DFT results

Fe<sub>2</sub>Hf (Fd-3m) was studied in PET-OMat-S (machine-learned potential), where its V/N equals 14 Å³/atom.
brannerite-type CdO<sub>6</sub>V<sub>2</sub> was studied in LDA, where its V/N equals 11 Å³/atom. Experimentally, it has a volume of 12.01 Å³/atom (diffraction).
CaLaTe<sub>4</sub>Y<sub>2</sub> (P2/m) was studied in TM, where its density of electronic states g(E) within roughly 0.4 eV on either side of the Fermi level equals 0.514 states/eV per atom.
Within HSE06+D3, F<sub>4</sub>Xe (I4/m) (+4.5% [001]/[110] shear strain) is found to have a calculated lowest direct bandgap of 5.391 eV, an E<sub>strain</sub> of 0.523 meV per atom and a shear stress τ of 0.110 GPa.
C<sub>4</sub>H<sub>12</sub>Br<sub>4</sub>FeAs (F-43m) (+1.5% [001]/[110] shear strain) was studied in r²SCAN+rVV10, where its hole effective mass (harmonic mean over directions) equals 1.304 m_0 and its max. atomic spin moment m<sub>s</sub> equals 3.861 μ_B.
IrAl8 (I4/mmm) (at 5 GPa) was studied in LDA, where its density of electronic states g(E) within roughly 0.2 eV on either side of the Fermi level equals 0.428 states/eV per atom.
Within HSE06, HgPbSe<sub>3</sub>Zn (P3m1) is found to have a formation energy per atom of -0.5 eV/atom.
TiSn2S4Se2 (P-3m1) was studied in r²SCAN+D3(BJ), where its theoretical density equals 4.621 g/cm^3, its avg. NN distance r<sub>NN</sub> equals 2.558 Å, its unit-cell parameter a equals 3.643 Å, its unit-cell edge length c equals 17.87 Å and its average nearest-neighbor distance at the 6-coordinate Ti site equals 2.475 Å.
Within TM, Hf<sub>2</sub>Zn<sub>3</sub>Zr (P4/mmm) (at the lattice parameters of ZrTi<sub>2</sub>Zn<sub>3</sub>) is found to have a density of electronic states g(E) within roughly 0.2 eV on either side of the Fermi level of 0.203 states/eV per atom.
Al<sub>4</sub>Pt<sub>5</sub>Rh (P4/mmm) was studied in MACE-MPA-0 (machine-learned potential), where its K<sub>0</sub> equals 214 GPa.
C16H22Br6F2As2Sn (P-1) was studied in LDA, where its electron band mass equals 1.42 m_0.
PdSn<sub>2</sub>Sr (Cmcm) was studied in HSEsol, where its Debye temperature from elastic constants equals 227.8 K.
Within rMS-RPBEl, Cr2W5 (C2/m) (+2.4% biaxial strain in the (010) plane) is found to have a density of electronic states g(E) within roughly 0.2 eV on either side of the Fermi level of 0.519 states/eV per atom.
Within DD-PBE0, RbS<sub>2</sub>Yb (P6<sub>3</sub>/mmc) (remark: 4f levels left out) is found to have a calculated band gap of 3.7 eV.
Ge<sub>3</sub>Pt<sub>2</sub>Sc<sub>2</sub> (Cmcm) was studied in r²SCAN+rVV10 (remark: doubtful: it includes the strain energy of another functional's geometry), where its formation energy per atom equals -0.8 eV/atom.
As<sub>2</sub>ClNdO<sub>4</sub> (P4/mmm) was studied in BEEF-vdW (remark: doubtful: the average over energy may be far from the value at the Fermi level itself, and can even change the other way), where its density of electronic states g(E) within roughly 0.2 eV on either side of the Fermi level equals 0.603 states/eV per atom.
Within WC, LuOSi (R-3m) is found to have a calculated lowest direct bandgap of 0.988 eV.
Within MS0, HfMo<sub>2</sub>Si<sub>2</sub>Zr (Pmn2<sub>1</sub>) (remark: doubtful: it includes the strain energy of another functional's geometry) is found to have a formation energy per atom of -0.6 eV/atom.
Al<sub>3</sub>AsN<sub>2</sub> (Cmc2<sub>1</sub>) (+2.25% biaxial (001) strain at constant perpendicular cell length) was studied in GLLB-SC, where its electron band mass equals 0.38 m_0.
Fe<sub>6</sub>GaSi (P-6m2) was studied in WC, where its density of electronic states g(E) within roughly 0.2 eV on either side of the Fermi level equals 0.712 states/eV per atom, its electron spin polarization in an energy window around E<sub>F</sub> equals -20.52 % and its max. atomic spin moment m<sub>s</sub> equals 2.119 μ_B.
F<sub>6</sub>NiSb (R-3) (at p = 1.5 GPa) was studied in r²SCAN, where its reflectance (589 nm) equals 21.94 %, its index of refraction at 589 nm equals 2.129, its imaginary part of the refractive index at 589 nm equals 1.058, its index of refraction at 193 nm equals 1.618 and its imaginary part of the refractive index at 193 nm equals 0.520.
Ge<sub>5</sub>Pb<sub>2</sub>Sn (Pmm2) (uniaxial strain ε = -1.5% along [001]) was studied in r²SCAN, where its distance from Pb to its farthest first-shell neighbor equals 2.852 Å and its average transverse strain equals 0.495 %.
MgSc2Fe (P4/mmm) (-2% biaxial strain in the (001) plane) was studied in SevenNet-0 (machine-learned potential), where its V/N equals 19 Å³/atom.
Al<sub>4</sub>As<sub>7</sub>B<sub>3</sub> (Imm2) was studied in r²SCAN, where its unit-cell parameter a equals 3.709 Å, its lattice constant b equals 25.99 Å, its unit-cell edge length c equals 5.427 Å, its theoretical density equals 4.220 g/cm^3 and its avg. NN distance r<sub>NN</sub> equals 2.213 Å.